Simulation summary

Compound & Space group & System & Functional & Calculated direct band gap [eV] & experiment \\
\hline
Ca$_{5}$As$_{3}$H & P6$_{3}$/mcm & - & B3LYP & 1.655 & - \\
Sn4S7Se & P3m1 & +2.4% biaxial strain in the (0001) plane, other dimensions held & PBE+D3(BJ) & 1.060 & - \\
YAlO$_{3}$ (yttrium orthoaluminate) & R32 & -1% (0001) biaxial strain & DFT (PBE) & 4.516 & - \\
smithsonite (ZnCO3) & R-3c & at 5 GPa & DFT (PBE) & 4.683 & - \\
TlCl & Pm-3m & on the lattice of TlBr & RPBE & 2.380 & unstrained TlCl (Pm-3m): smallest direct gap 3.42 eV \\
cubic strontium titanate & - & under uniaxial strain of +0.5% in the [111] direction & HSE06 hybrid DFT & 3.753 & unstrained SrTiO3 (perovskite, Pm-3m): smallest direct gap 3.75 eV (ellipsometry) \\
CsCdAs$_{3}$O$_{6}$ & R3 & - & mBJ & 4.229 & - \\
CuC5N3H4S & P21 & - & HSE06 hybrid DFT & 2.545 & - \\